DFT results

Formula & Symmetry & Case & Functional & Remark & Bulk modulus [GPa] & measured \\
\hline
ordered TiSe₀.₅Te₁.₅ & P3m1 & - & rev-vdW-DF2 & - & 33 & - \\
ordered Ge₁.₅Sn₁.₅N₄ & R3 & - & PET-OMAD-S (machine-learned potential) & - & 128 & - \\
ordered In₀.₅Ga₀.₅S & R3m & - & SevenNet-l3i5+D3(BJ) (machine-learned potential) & - & 30 & - \\
TaCu₅ & R-3c & - & MACE-MPA-0 (machine-learned potential) & - & 156 & - \\
Na₃ClI₂ & P-3m1 & - & PBE & - & 18 & - \\
half-Heusler YPdBi & - & - & PET-OMat-S (machine-learned potential) & - & 73 & - \\
MgBa2TeO6 & Fm-3m & - & MACE-MPA-0 (machine-learned potential) & - & 104 & - \\
rock-salt ScAs & - & - & PET-OMAD-S (machine-learned potential) & - & 89 & - \\
YAlO₃ & R32 & - & SCAN & - & 190 & YAlO3 (GdFeO3-type perovskite, Pnma): bulk modulus = 192 GPa (isothermal, from high-pressure compression) \\
Ca₂LaRuO₆ & R-3 & - & SevenNet-l3i5 (machine-learned potential) & - & 117 & - \\
LiCaP & P-62m & - & PBEsol & - & 53 & - \\
NiCo₂Te₄ & Fd-3m & - & PET-OMat-S (machine-learned potential) & - & 86 & - \\
Ga6AsN5 & P31m & - & SevenNet-0 (machine-learned potential) & - & 107 & - \\
MgSiO₃ & C2/m & - & PBEsol & - & 171 & MgSiO3 (orthorhombic perovskite, Pnma): bulk modulus = 261 GPa \\
NiTl₄ & Im-3m & at 2 GPa & PBEsol & - & 62 & - \\
Cs₂TaNbO₆ & Fm-3m & - & PBE & - & 170 & - \\
CoIrNiAl & Pmmm & - & PET-OMat-S (machine-learned potential) & - & 203 & - \\
AlSc₆InN₈ & C2/m & - & SevenNet-0 (machine-learned potential) & - & 205 & - \\
La & Fm-3m & at 8 GPa & WC & - & 56 & La (P63/mmc) at ambient pressure: bulk modulus = 28 GPa (293 K, adiabatic) \\
W5Nb & Cmmm & - & PBE & - & 280 & - \\
ε-TaN & P-62m & - & PBEsol & - & 327 & bulk modulus = 288 GPa (powder, synchrotron X-ray diffraction in a diamond anvil cell) \\
Fe & Fm-3m & - & MACE-MPA-0 (machine-learned potential) & - & 64 & Fe (Im-3m): bulk modulus = 168.3 GPa (300 K) \\
GaBP₂ & P3m1 & - & PET-OMAD-S (machine-learned potential) & - & 109 & - \\
BaAg₂Se₂ & I4/mmm & - & LDA & - & 66 & - \\
As2Te3 & C2/m & - & MACE-MPA-0+D3(BJ) (machine-learned potential) & - & 26 & bulk modulus = 24 GPa (powder, high-pressure X-ray diffraction) \\
LuYTa₂O₈ & C2 & on the lattice of LaYTa2O8 & PBEsol & - & 117 & - \\
NbMnC & I-4m2 & - & PET-OMat-S (machine-learned potential) & - & 132 & - \\
Co₃NiSn₄ & R3 & - & PET-OMat-S (machine-learned potential) & - & 116 & - \\
Mg₂TiSiO₆ & Cm & - & AM05 & - & 112 & - \\
TaNi & Pm-3m & on the lattice of TaRu & r2SCAN & doubtful & 145 & - \\
Ta₂CrN₃ & Immm & - & SevenNet-l3i5 (machine-learned potential) & - & 328 & - \\
SrAl2ZrO6 & P4/mmm & - & MACE-MPA-0 (machine-learned potential) & - & 182 & - \\